Computed values

1. Ca2BiAlO6 (P21/c), at 300 K: r2SCAN third- to second-order force ratio F$_3$/F$_2$ in percent at classical thermal displacements 16, % of heat-carrying phonon scattering from 4ph processes 8, tunnelling contribution as a percentage of thermal conductivity 11
2. GdCrO$_4$ (gadolinium chromate(V)) (I4$_1$22, no. 98): r²SCAN+U mean atomic volume 13.6 Å3/atom [experiment: GdCrO4 (I41/amd): volume 13.66 Å³/atom (diffraction)]